Crystal & Space group & Functional & V/N [Å³ per atom] & observed \\
\hline
rock-salt CaS & - & MACE-MPA-0 (a learned potential that was trained on PBE), at its own relaxed structure and not DFT's & 23.4 & volume = 23.03 Å³/atom (diffraction) \\
jeppeite (K2Ti6O13) & C2/m & rev-vdW-DF2 & 12.8 & volume = 12.73 Å³/atom (diffraction) \\
B1 Co2 & I4/mcm & AM05 & 8.3 & volume = 8.85 Å³/atom (diffraction) \\
A15 V3Sn & - & r2SCAN+D3 & 15.5 & volume = 14.99 Å³/atom (diffraction) \\
B20 CoSi & - & r2SCAN+rVV10 & 10.5 & - \\
hexagonal CuSe & - & r2SCAN+D4 & 19.6 & volume = 19.31 Å³/atom (diffraction) \\
Na3 Si17 & Fd-3m & AM05 & 19.8 & - \\
monoclinic Li2ZrO3 & C2/c & PET-OMATPES (a learned potential that was trained on r2SCAN), at its own relaxed structure and not DFT's & 10.1 & - \\